Calculated properties

TaB₂(101̄2) [P6/mmm]/BaTe(100) [Fm3̄m] junction by r2SCAN+rVV10 => shortest distance across the interface 2.82 Å, interfacial dipole shift 1.30 eV
β-(Al₀.₁₂₅Ga₀.₈₇₅)₂O₃–β-(Al₀.₇₅In₀.₂₅)₂O₃ heterointerface (substrate: β-Al₀.₇₅Ga₁.₂₅O₃(010)) by a dielectric-dependent hybrid + SOC (remark: this method failed a lab check: barrier for holes) => valence-band offset (first layer minus the second layer) 0.250 eV
tetragonal Bi₂CuSc₄ [P4̄m2], partner: MgO(001) by DFT (r2SCAN) => r²SCAN work of adhesion Wad with MgO(001) 0.65 J m⁻²
orthorhombic Zr₉O₁₀ [Amm2] by DFT (r2SCAN) => volume 12.5 Å³ per atom
PtSe₂/MoSTe bilayer by r2SCAN+rVV10 => binding energy per unit area 16.7 meV/Å², vdW gap width 3.70 Å, dipole-induced potential step at the interface 0.241 eV
BaF₂(111) [Fm3̄m]/CaGa₄O₇(201̄) [C2/c] junction by r2SCAN+rVV10 => separation work 0.981 J m⁻², shortest distance across the interface 1.91 Å, interfacial dipole shift -1.21 eV
Y2CTe [P63/mmc] by r2SCAN+rVV10 => formation energy -1.12 eV atom⁻¹
orthorhombic Be₂RuNi₂Zr [Cmmm], (130) surface plane, without spin polarization by DFT (r2SCAN) => specific surface energy 2.38 J m⁻²
CoNi [Pmma], (111) surface by DFT (PBEsol) => work function 4.98 eV
CoSi₂(110) [Fm3̄m]/Cu₃Ge(100) [Pmmn] junction, fit 3 by r2SCAN+rVV10 => separation work 2.67 J m⁻², shortest distance across the interface 2.35 Å, work function difference (film minus the substrate) 0.182 eV
alpha-quartz silica [P3₂21] by DFT (r2SCAN) => volume 12.6 Å³ per atom [measured: volume 12.56 Å³/atom (diffraction)]
TiS₃ monolayer on an IrO₂(110) electrode by r2SCAN+rVV10 with HSE06 band edges (remark: the sheet didn't stay whole; this method failed a lab check: a barrier's change between two contacts, against spectra) => n-type barrier height 0.132 eV, p-type barrier height 0.983 eV
InGaAs (37.5% In)–InAlP (68.75% In) heterointerface (substrate: In₀.₂₅Ga₀.₇₅As(110)) by HSE06 + SOC => conduction-band offset (second layer minus the first layer) 0.596 eV, valence-band offset (first layer minus the second layer) 0.686 eV, computed Eg(first layer) 0.800 eV, computed Eg(second layer) 2.08 eV
SrF₂(111) [Fm3̄m] on PbSb₂O₆(112̄0) [P3̄1m] by r2SCAN+rVV10 with HSE06 band edges => valence-band offset (film minus the substrate) -3.26 eV, conduction-band offset (film minus the substrate) 2.59 eV
monoclinic TiAlGaZnN₄ [Pc] by DFT (r2SCAN) => incompressibility 187 GPa
BAs(110) [F4̄3m] with an Ir₂Si(001) [Pnma] overlayer by r2SCAN+rVV10 with HSE06 band edges (remark: this method failed a lab check: a barrier's change between two metals on one substrate) => n-type barrier height 1.40 eV, p-type barrier height 0.350 eV